DFT results

platinum palladium silicide PtPd₃Si₄ (P4mm, tetragonal) | PBEsol | cell volume per atom: 14.2 A^3/atom
FeCoNi2Si8 (P4mm) | PET-OMat-S (machine-learned potential) (remark: without LO-TO splitting) | highest-frequency Γ mode without LO–TO splitting: 370 cm-1
ordered Hf₀.₅Zr₀.₅O₂ (P4̄m2, tetragonal), biaxial ε∥ = -0.5%, (001) plane | PBE | lattice strain perpendicular to the (001) planes: 0.215 %
indium gallium oxide InGaO₃ (C2/m, monoclinic) | r2SCAN | cell length a: 11.22 Å | b-axis length: 3.140 Å | lattice parameter c: 6.756 Å | crystal density: 6.702 g cm⁻³ | ⟨dNN⟩: 1.968 Å | cell angle beta (conventional cell): 104.5 °
antimony arsenide (R3m, rhombohedral), shear strain of +4.5% between the [112̄0] and [0001] directions | r2SCAN | ⟨dNN⟩: 2.721 Å | distance from arsenic to the closest atom in its first coordination shell: 2.721 Å | distance from arsenic to the furthest atom in its first coordination sphere: 2.739 Å
potassium palladium carbide K₂PdC₂ (P3̄m1, trigonal) | HSE06@PBE | calculated energy band gap: 2.31 eV; vs expt.: optical gap = 2.55 eV (at the absorption edge's inflection point, at an unstated temperature, by diffuse reflectance, on a powder)
Ti₃Bi intermetallic (P6₃/mmc, hexagonal) | r2SCAN (remark: doubtful: differences from other cells or methods may come from unequal k-meshes, smearings or other settings; without LO-TO splitting) | highest-frequency Γ mode without LO–TO splitting: 254 cm-1
lead iron oxide PbFeO₂ (P4/mmm, tetragonal) | HSEsol | calculated energy band gap: 0.00 eV